HSE06 predicts that Ni2LaS4 (I41/a) (alternating spin-up and spin-down (110) planes) (remark: doubtful) has a volume of 19.5 Å³ per atom.
HSE06 predicts that body-centered cubic silver phosphate (+0.75% isotropic strain within the (001) plane) has a volume of 14.0 Å³ per atom. Experiment gives unstrained Ag3PO4 (P-43n) a volume of 13.68 Å³/atom (diffraction).
PBEsol gives Cu4ZnHgSn2Se6Te2 (Cm) (+3% uniaxial strain along [010], other dimensions held) an energy relative to the unstrained cell of 5.920 meV/atom and a uniaxial stress, positive in tension of 2.625 GPa.
PBEsol predicts that Ac2ZnO4 (I4/mmm) has a hole mass (harmonic mean over directions) of 0.681 m_e.
SCAN+rVV10 predicts that Al3CuP2Te2 (P-4m2) (remark: doubtful) has a hole mass (harmonic mean over directions) of 0.393 m_e.
LAK gives Bi3O4Br (P4/mmm) a calculated smallest direct gap of 2.235 eV.
PET-OMat-S+D3(BJ) (machine-learned potential) gives CoCs2SeSF (Cm) (+1% axial strain in the [11-20] direction) an energy relative to the unstrained cell of 0.371 meV/atom and a uniaxial stress, positive in tension of 0.541 GPa.
MACE-MPA-0 (machine-learned potential) gives Pt3Se4 (C2/m) a volume of 21.1 Å³ per atom.